Simulation summary

Compound	Symmetry	Case	measured	Theory	Calculated Eg [eV]
monoclinic ordered Bi2Te2.25S0.75	Pm	-	-	HSE06+D3(BJ)	1.07
tetragonal Ti4IrPt	P4/mmm	-	-	vdW-DF2	0.00
Mg6TeS4Se	Cm	-	-	DFT-r2SCAN	3.56
trigonal B2Al2P3As	P3m1	-	-	HISS	1.58
rhombohedral Ca2In4SO7	R3m	-	-	DFT-r2SCAN	2.00
orthorhombic RbCu2VS4	Ama2	applied [100]–[010] shear of +6.75%	unstrained RbCu2VS4 (Ama2): band gap = 1.45 eV (optical measurement)	GLLB-SC	1.97
Zn2Hg2SeTe3	P3m1	-2.4% biaxial strain in the (10-10) plane, other dimensions held	-	HISS	0.70
2H-BaNiO3	P63/mmc	-	-	PBEsol+DMFT	1.88
monoclinic Ca3La3As2PS3	Cm	-	-	DFT-HSE06	1.29
2H-YCuO2	P63/mmc	-0.8% biaxial strain in the (10-10) plane	unstrained YCuO2 (phase not stated): optical gap = 3.5 eV	DFT-HSE06	3.93
tetragonal LaCu2BiO2Se2	P4mm	+1% biaxial strain parallel to (100)	-	LC-ωPBE	5.34
rhombohedral Mg2AsH	R-3m	at the lattice parameters of Mg2PH	-	PBEsol+D3	1.46
monoclinic ordered AgInSe0.5S1.5	C2	+1.5% biaxial strain parallel to (001)	-	GW (G0W0 from PBE)	0.98
ZrSnO4	P21/c	-	-	DFT-r2SCAN	3.30
tetragonal ordered AlP0.8As0.2	I-4m2	-	-	DFT-HSE06	2.19
Hf2TiSiC4	P3m1	at 4 GPa	-	DFT (LDA)	0.71